Simulation summary

Compound	Space group	Case	measured	Method	Result
CaZnPH	R-3m	-	-	PBEsol	C13 29.21 GPa; C33 111.1 GPa; C44 47.46 GPa; isotropic Poisson ratio (VRH) 0.198; polycrystalline longitudinal sound velocity 6.129 km s⁻¹; S-wave velocity of the polycrystalline material 3.760 km s⁻¹
ordered Mg0.5Cd0.5S	P-4m2	-	-	r2SCAN	C13 54.07 GPa; C33 72.52 GPa; C44 28.49 GPa; isotropic Poisson ratio (VRH) 0.359; polycrystalline longitudinal sound velocity 4.975 km s⁻¹; S-wave velocity of the polycrystalline material 2.333 km s⁻¹
Ag2AuIn	P4/mmm	-	-	r2SCAN	C13 86.06 GPa; C33 119.9 GPa; C44 30.19 GPa; isotropic Poisson ratio (VRH) 0.399
La2FeIr4Sn3	P-4m2	-	-	r2SCAN	C13 118.4 GPa; C33 197.6 GPa; C44 36.12 GPa; highest spin moment of any atom 3.220 μB; isotropic Poisson ratio (VRH) 0.382; polycrystalline longitudinal sound velocity 4.016 km s⁻¹
lithium aluminum disulfide	I-42d	-	-	PBEsol	C13 42.83 GPa; C33 61.34 GPa; C44 32.94 GPa; isotropic Poisson ratio (VRH) 0.312; polycrystalline longitudinal sound velocity 6.056 km s⁻¹; S-wave velocity of the polycrystalline material 3.166 km s⁻¹
PtSe	R-3m	-	-	rVV10	C13 41.62 GPa; C33 73.67 GPa; C44 20.03 GPa; isotropic Poisson ratio (VRH) 0.329
LaTlS2	R-3m	-	-	PBEsol	C13 32.49 GPa; C33 63.55 GPa; C44 25.56 GPa; isotropic Poisson ratio (VRH) 0.286; polycrystalline longitudinal sound velocity 3.555 km s⁻¹; S-wave velocity of the polycrystalline material 1.946 km s⁻¹
CoNi3	I4/mmm	on the lattice of PtNi3	unstrained CoNi3 (alloy, Fm-3m): ordered moment 1.9 μB (for Co, neutron diffuse scattering)	r2SCAN	C13 98.33 GPa; C33 183.6 GPa; C44 83.47 GPa; highest spin moment of any atom 2.167 μB; isotropic Poisson ratio (VRH) 0.349
Y2S2Se	R-3m	-	-	rev-vdW-DF2	C13 13.08 GPa; C33 36.00 GPa; C44 6.85 GPa; isotropic Poisson ratio (VRH) 0.286
NiCo6Pt	P-6m2	-	-	LDA	C13 161.4 GPa; C33 499.1 GPa; C44 114.2 GPa; highest spin moment of any atom 1.665 μB; spin-orbit-induced magnetic anisotropy energy (positive for an easy axis) 0.038 meV per atom; MCA energy density (+ easy axis, − easy plane) 0.575 MJ/m³
BaZrN2	R-3m	-	-	PBEsol	C13 73.73 GPa; C33 352.8 GPa; C44 78.29 GPa; isotropic Poisson ratio (VRH) 0.241; polycrystalline longitudinal sound velocity 6.319 km s⁻¹; S-wave velocity of the polycrystalline material 3.690 km s⁻¹
copper aluminum disulfide	P42/m	in the unit cell of CuAlSe2	-	r2SCAN	C13 0.03 GPa; C33 64.39 GPa; C44 3.83 GPa; isotropic Poisson ratio (VRH) 0.152; polycrystalline longitudinal sound velocity 2.562 km s⁻¹; S-wave velocity of the polycrystalline material 1.642 km s⁻¹
UPtGa	P-62m	-	-	PBEsol	C13 136.1 GPa; C33 247.3 GPa; C44 63.31 GPa; highest spin moment of any atom 1.770 μB; isotropic Poisson ratio (VRH) 0.343; polycrystalline longitudinal sound velocity 3.832 km s⁻¹
InAlS3	P63/mmc	-	-	PBEsol	C13 48.22 GPa; C33 161.8 GPa; C44 43.01 GPa; isotropic Poisson ratio (VRH) 0.330; polycrystalline longitudinal sound velocity 5.764 km s⁻¹; S-wave velocity of the polycrystalline material 2.901 km s⁻¹
Cs2LuScSe4	R-3m	-	-	PBEsol	C13 24.48 GPa; C33 87.26 GPa; C44 26.69 GPa; isotropic Poisson ratio (VRH) 0.246; polycrystalline longitudinal sound velocity 3.610 km s⁻¹; S-wave velocity of the polycrystalline material 2.096 km s⁻¹
TaCuGa2	P4/mmm	-	-	r2SCAN	C13 109.0 GPa; C33 269.9 GPa; C44 83.51 GPa; isotropic Poisson ratio (VRH) 0.278; polycrystalline longitudinal sound velocity 4.983 km s⁻¹; S-wave velocity of the polycrystalline material 2.765 km s⁻¹
lithium bismuthate	R3c	-	-	PBEsol	C13 62.44 GPa; C33 173.3 GPa; C44 79.83 GPa; isotropic Poisson ratio (VRH) 0.221; polycrystalline longitudinal sound velocity 4.963 km s⁻¹; S-wave velocity of the polycrystalline material 2.970 km s⁻¹
InHF2	P63/mmc	-	-	PBEsol	C13 23.93 GPa; C33 32.83 GPa; C44 2.37 GPa; polycrystalline longitudinal sound velocity 2.849 km s⁻¹
Sr2ZrO2Te2	I4/mmm	-	-	LDA	C13 24.01 GPa; C33 74.21 GPa; C44 34.82 GPa; isotropic Poisson ratio (VRH) 0.211; polycrystalline longitudinal sound velocity 4.639 km s⁻¹; S-wave velocity of the polycrystalline material 2.806 km s⁻¹
Ti4CrN4	I4/m	-	-	r2SCAN	C13 104.0 GPa; C33 508.2 GPa; C44 138.2 GPa; isotropic Poisson ratio (VRH) 0.212; polycrystalline longitudinal sound velocity 8.810 km s⁻¹; S-wave velocity of the polycrystalline material 5.328 km s⁻¹
InAl4AsSb4	I-4	at 1 GPa	-	PBEsol	C13 45.87 GPa; C33 85.22 GPa; C44 37.37 GPa; isotropic Poisson ratio (VRH) 0.290; polycrystalline longitudinal sound velocity 4.596 km s⁻¹; S-wave velocity of the polycrystalline material 2.499 km s⁻¹
BaIrCu2	R-3m	in the unit cell of BaNiCu2	-	r2SCAN	C13 34.72 GPa; C33 126.6 GPa; C44 8.74 GPa; isotropic Poisson ratio (VRH) 0.370
9R-barium germanate	R-3m	-	-	r2SCAN	C13 48.91 GPa; C33 333.2 GPa; C44 54.66 GPa; isotropic Poisson ratio (VRH) 0.255; polycrystalline longitudinal sound velocity 5.900 km s⁻¹; S-wave velocity of the polycrystalline material 3.385 km s⁻¹
Rb4CdAs2	R-3m	on the lattice of K4CdAs2	-	r2SCAN	C13 14.24 GPa; C33 44.84 GPa; C44 4.35 GPa; isotropic Poisson ratio (VRH) 0.360; polycrystalline longitudinal sound velocity 2.953 km s⁻¹; S-wave velocity of the polycrystalline material 1.380 km s⁻¹
Fe6NO	R-3	-	-	PBEsol	C13 121.8 GPa; C33 272.0 GPa; C44 98.00 GPa; highest spin moment of any atom 1.903 μB; isotropic Poisson ratio (VRH) 0.289; polycrystalline longitudinal sound velocity 6.192 km s⁻¹
Ga3Al2As2Sb3	I-4m2	-	-	r2SCAN	C13 43.46 GPa; C33 96.03 GPa; C44 45.24 GPa; isotropic Poisson ratio (VRH) 0.248; empirically predicted hardness H_V 5.596 GPa; polycrystalline longitudinal sound velocity 4.762 km s⁻¹
Fe5Co3	I4/mmm	-	-	PBEsol	C13 172.1 GPa; C33 320.6 GPa; C44 148.0 GPa; highest spin moment of any atom 2.708 μB; isotropic Poisson ratio (VRH) 0.283; polycrystalline longitudinal sound velocity 6.591 km s⁻¹
Sc2HfIn	P4/mmm	-	-	WC	C13 72.01 GPa; C33 96.86 GPa; C44 79.94 GPa; isotropic Poisson ratio (VRH) 0.267; polycrystalline longitudinal sound velocity 4.414 km s⁻¹; S-wave velocity of the polycrystalline material 2.489 km s⁻¹
InAl4Sb2As3	I-4m2	-	-	PBEsol	C13 45.83 GPa; C33 89.07 GPa; C44 41.15 GPa; isotropic Poisson ratio (VRH) 0.275; empirically predicted hardness H_V 4.846 GPa; polycrystalline longitudinal sound velocity 4.865 km s⁻¹
Fe2AlSi	P4/mmm	-	-	HSE06	C13 128.0 GPa; C33 444.4 GPa; C44 154.0 GPa; isotropic Poisson ratio (VRH) 0.227; polycrystalline longitudinal sound velocity 8.329 km s⁻¹; S-wave velocity of the polycrystalline material 4.952 km s⁻¹
TaPd2Au	I4/mmm	on the lattice of TaPd2Cu	-	PBEsol	C13 282.8 GPa; C33 464.4 GPa; C44 166.0 GPa; isotropic Poisson ratio (VRH) 0.343; polycrystalline longitudinal sound velocity 5.410 km s⁻¹; S-wave velocity of the polycrystalline material 2.644 km s⁻¹
Hg2SiSe4	I-42m	-	-	r2SCAN	C13 28.47 GPa; C33 44.65 GPa; C44 21.10 GPa; isotropic Poisson ratio (VRH) 0.311; polycrystalline longitudinal sound velocity 2.809 km s⁻¹; S-wave velocity of the polycrystalline material 1.470 km s⁻¹